Calculated properties

UTc2Sb (Fm-3m)
functional: PBE
largest local moment: 1.37 μB
volume magnetization μ<sub>0M</sub>: 0.19 T
absolute value of the spin polarization at E<sub>F</sub>: 85 %
E(lowest non-FM order) − E(FM): 56 meV per magnetic atom

orthorhombic Fe<sub>3</sub>B
functional: r2SCAN
largest local moment: 2.67 μB
volume magnetization μ<sub>0M</sub>: 2.10 T
absolute value of the spin polarization at E<sub>F</sub>: 22 %
E(lowest non-FM order) − E(FM): 220 meV per magnetic atom
expt.: Fe3B (tetragonal, I-4): saturation magnetisation = 1.61 T (298 K)

Rb<sub>2</sub>WCl<sub>6</sub> (Fm-3m)
functional: PBE
largest local moment: 1.16 μB
volume magnetization μ<sub>0M</sub>: 0.09 T
absolute value of the spin polarization at E<sub>F</sub>: 100 %
E(lowest non-FM order) − E(FM): 28 meV per magnetic atom

CoMn<sub>2</sub>F<sub>6</sub> (C2/c)
functional: r2SCAN+U
largest local moment: 4.23 μB
volume magnetization μ<sub>0M</sub>: 0.00 T
E(lowest non-FM order) − E(FM): -13.5 meV per magnetic atom

ZrRuCl<sub>8</sub> (P-1)
functional: r2SCAN+rVV10
largest local moment: 1.11 μB
volume magnetization μ<sub>0M</sub>: 0.00 T
E(lowest non-FM order) − E(FM): -1 meV per magnetic atom

Ca<sub>2</sub>MgMn<sub>2</sub>As<sub>2</sub>O<sub>2</sub> (R-3m)
functional: r2SCAN
largest local moment: 3.62 μB
volume magnetization μ<sub>0M</sub>: 0.00 T
absolute value of the spin polarization at E<sub>F</sub>: 0.0 %
E(lowest non-FM order) − E(FM): -237 meV per magnetic atom

TaMnFe (Cmcm)
functional: r2SCAN
largest local moment: 2.42 μB
volume magnetization μ<sub>0M</sub>: 0.00 T
absolute value of the spin polarization at E<sub>F</sub>: 0.0 %
E(lowest non-FM order) − E(FM): -21 meV per magnetic atom

LuCrO3 (Pnma)
functional: PBE
largest local moment: 2.27 μB
volume magnetization μ<sub>0M</sub>: 0.00 T
E(lowest non-FM order) − E(FM): -32 meV per magnetic atom
expt.: ordered moment = 2.76 μB (orthorhombic perovskite (GdFeO3 type), for Cr, 1.5 K, neutron powder diffraction)

CrPtSb (F-43m)
functional: r2SCAN
largest local moment: 3.52 μB
volume magnetization μ<sub>0M</sub>: 0.00 T
absolute value of the spin polarization at E<sub>F</sub>: 0.0 %
E(lowest non-FM order) − E(FM): -9 meV per magnetic atom

CoRuF<sub>6</sub> (P-1)
functional: r2SCAN+U
largest local moment: 2.63 μB
volume magnetization μ<sub>0M</sub>: 0.00 T
E(lowest non-FM order) − E(FM): -10 meV per magnetic atom

GdBiF<sub>6</sub> (Pmc2<sub>1</sub>)
functional: r2SCAN
largest local moment: 6.89 μB
volume magnetization μ<sub>0M</sub>: 0.79 T
E(lowest non-FM order) − E(FM): 0.0 meV per magnetic atom

Tl3MnBr5 (C2/m)
functional: r2SCAN+U+rVV10
largest local moment: 4.57 μB
volume magnetization μ<sub>0M</sub>: 0.00 T
E(lowest non-FM order) − E(FM): -4 meV per magnetic atom

CaCu5-type YCo<sub>5</sub>
functional: r2SCAN
largest local moment: 1.87 μB
volume magnetization μ<sub>0M</sub>: 1.12 T
absolute value of the spin polarization at E<sub>F</sub>: 68 %
expt.: ordered moment = 1.77 μB (CaCu5 type, for Co, 2c site, neutron diffraction), saturation magnetisation = 1.06 T (CaCu5 type, 298 K, spontaneous polarisation Js)

BeFe2O4 (Fd-3m)
functional: PBE+U
largest local moment: 3.89 μB
volume magnetization μ<sub>0M</sub>: 0.00 T
E(lowest non-FM order) − E(FM): -22 meV per magnetic atom

Sc<sub>2</sub>CoSb<sub>2</sub> (Pn-3m)
functional: r2SCAN
largest local moment: 1.21 μB
volume magnetization μ<sub>0M</sub>: 0.00 T
absolute value of the spin polarization at E<sub>F</sub>: 0.0 %
E(lowest non-FM order) − E(FM): -27 meV per magnetic atom

Heusler Pd<sub>2</sub>MnSb
functional: r2SCAN
largest local moment: 4.26 μB
volume magnetization μ<sub>0M</sub>: 0.78 T
absolute value of the spin polarization at E<sub>F</sub>: 8 %
expt.: ordered moment = 4.4 μB (for Mn, magnetic and neutron diffraction study), saturation moment per atom = 1.1 μB (L2_1 Heusler)

HfTaVO<sub>6</sub> (P312)
functional: PBE
largest local moment: 1.40 μB
volume magnetization μ<sub>0M</sub>: 0.00 T
E(lowest non-FM order) − E(FM): -5 meV per magnetic atom

LiMnScSe<sub>3</sub> (P6<sub>3</sub>22)
functional: r2SCAN+rVV10
largest local moment: 4.35 μB
volume magnetization μ<sub>0M</sub>: 0.00 T
E(lowest non-FM order) − E(FM): -76 meV per magnetic atom

defect pyrochlore CsW<sub>2</sub>O<sub>6</sub>
functional: PBEsol
largest local moment: 0.20 μB
volume magnetization μ<sub>0M</sub>: 0.08 T
absolute value of the spin polarization at E<sub>F</sub>: 91 %
E(lowest non-FM order) − E(FM): 20 meV per magnetic atom

Ca<sub>2</sub>RuO<sub>3</sub>Cl (Pmc2<sub>1</sub>)
functional: r2SCAN+rVV10
remark: the magnetic order is undecided
largest local moment: 0.58 μB
volume magnetization μ<sub>0M</sub>: 0.12 T
absolute value of the spin polarization at E<sub>F</sub>: 100 %
E(lowest non-FM order) − E(FM): 1 meV per magnetic atom

VMn<sub>2</sub>Co<sub>3</sub>As<sub>3</sub> (Pmmn)
functional: r2SCAN
largest local moment: 3.73 μB
volume magnetization μ<sub>0M</sub>: 0.00 T
absolute value of the spin polarization at E<sub>F</sub>: 0.0 %
E(lowest non-FM order) − E(FM): -70 meV per magnetic atom

NaCuMnTe<sub>2</sub> (P6<sub>3</sub>/mmc)
functional: r2SCAN
largest local moment: 4.20 μB
volume magnetization μ<sub>0M</sub>: 0.00 T
E(lowest non-FM order) − E(FM): -80 meV per magnetic atom

K<sub>2</sub>BaMnS<sub>4</sub> (I-42m)
functional: PBE
largest local moment: 2.48 μB
volume magnetization μ<sub>0M</sub>: 0.00 T
E(lowest non-FM order) − E(FM): -4 meV per magnetic atom

CeMn2Ga2C (P4/mmm, no. 123)
functional: r2SCAN
largest local moment: 2.93 μB
volume magnetization μ<sub>0M</sub>: 0.00 T
absolute value of the spin polarization at E<sub>F</sub>: 0.0 %
E(lowest non-FM order) − E(FM): -34 meV per magnetic atom